Simulation summary

With PBE, we obtain for H₄Na₂NiO₁₀Se₂ (P1̄, triclinic) a net spin moment of 0.1 μB per atom.
With SevenNet-l3i5 (machine-learned potential), we obtain for Mo2CoNiP2 (P-62m) (at 1.5 GPa) a mean atomic volume of 12 Å3/atom.
With HSE06, we obtain for AsLi₆N (P6̄m2, hexagonal) a calculated direct band gap of 1.898 eV.
Calculations on Al₂As₂GaP (P3m1, trigonal) (under biaxial strain of +2.25% in the (0001) plane, other dimensions fixed) with GW (G0W0 from PBE) yield a calculated energy band gap of 1.4 eV.
With PET-OMat-S (machine-learned potential), we obtain for orthorhombic PtSi (Pnma) an isotropic shear modulus μ (Hill approximation) of 61.25 GPa and a Hill Young's modulus EH of 164.7 GPa.
With PBEsol, we obtain for C₂N₃Nb₅ (R3̄m, rhombohedral) (under biaxial strain of +1.2% in the (0001) plane) a mean atomic volume of 11 Å3/atom.
With HSE06, we obtain for BN (P6̄m2, hexagonal) a calculated direct band gap of 5.800 eV. In the lab, BN (hexagonal (h-BN), P63/mmc) shows a smallest direct gap of 6.4 eV (film, 300 K, photocurrent spectroscopy).
Calculations on Ti3SiO8 (C2/m) (on the lattice of Sn3SiO8) with optB88-vdW (remark: doubtful) yield an average electron effective mass of 1.11 m_e.
With SevenNet-0 (machine-learned potential), we obtain for AsGaIn₂Sb₂ (P3m1, trigonal) a ΔHf of -0.2 eV per atom.
With GW (G0W0 from PBE), we obtain for perovskite F₃KMg a calculated direct band gap of 11.69 eV.
Calculations on Ge₂Se₈SnZr (Pmm2, orthorhombic) with PBE+D3(BJ) yield an electronic density of states near the Fermi level (within about 0.4 eV) of 0.451 states/eV per atom.
Calculations on hexagonal La₂O₃ (P3̄m1, trigonal) (under biaxial strain of +2% in the (0001) plane) with PBE yield a wavenumber of the lowest-lying optical phonon at the Brillouin zone centre (negative if imaginary) of 97.37 1/cm and an average electronic part of the relative permittivity of 4.781. In the lab, unstrained La2O3 (P-3m1) shows an electronic permittivity of 4 (refractive index squared).
With PBEsol, we obtain for Fe₄Sb₂Zr₃ (P6̄2m, hexagonal) (uniaxial strain ∥ [112̄0]: +3%) an a-axis length of 6.576 Å, a lattice parameter c of 3.897 Å, a calculated density of 8.276 g cm⁻³, a mean NN distance of 2.477 Å, a minimum distance from Fe to its nearest neighbors of 2.396 Å and a longest Fe bond length in the first coordination shell of 2.921 Å.
With PBEsol, we obtain for SY (Fm3̄m, cubic) (same cell size and shape as YSe) an electronic density of states near the Fermi level (within about 0.2 eV) of 0.516 states/eV per atom, an average band velocity magnitude at EF of 7.837 10⁵ m/s, an isotropically averaged Drude plasma energy of 6.261 eV and a ρ × λ (directional average) of 10.75 10⁻¹⁶ Ω m².
With PBEsol, we obtain for Al₅Ta (P3̄m1, trigonal) (remark: doubtful: the k-mesh, or the interpolation on it, may be too coarse) an a-axis length of 2.897 Å and a lattice parameter c of 27.32 Å.
With PBEsol, we obtain for C₆Si₅Sn (P3m1, trigonal) (uniaxial strain ∥ [11̄00]: -3%) a strain energy of 12.99 meV/atom and a tension-positive uniaxial stress of -12.30 GPa.
With HSE06, we obtain for O₄SiW (F4̄3m, cubic) (at 1.5 GPa) a calculated energy band gap of 0.0 eV.
Calculations on PdPtS₂Se₂ (P1̄, triclinic) (uniaxial strain ∥ [001]: -1%) with rev-vdW-DF2 yield a longest S bond length in the first coordination shell of 2.369 Å.
Calculations on ordered AgIn₀.₅Al₀.₅O₂ (P1̄, triclinic) (P1̄-type ordering) with PBE yield a total-energy difference E − E(ordered C2/m) of -12.17 meV/atom.
With PBEsol, we obtain for ordered Zr₀.₅Ti₀.₅N (P6̄m2, hexagonal) a ΔHf of -1.5 eV per atom.
With LDA, we obtain for Mg2TiO4 (P4122) (-4.5% biaxial strain in the (001) plane, other dimensions held) an average electron effective mass of 2.10 m_e.
Calculations on BaS₂ (C2/c, monoclinic) with PBE yield a mean atomic volume of 30 Å3/atom. Experimentally, it has a volume of 29.04 Å³/atom (diffraction).
With PBEsol, we obtain for CuMo (P4/nmm, tetragonal) (same cell size and shape as TiCu) a wavenumber of the lowest-lying optical phonon at the Brillouin zone centre (negative if imaginary) of -92.33 1/cm.
Calculations on a sheet of SnO (+0.5% uniaxial strain along a shortest lattice vector) with PBEsol yield an electron affinity (EA) of 2.5 eV.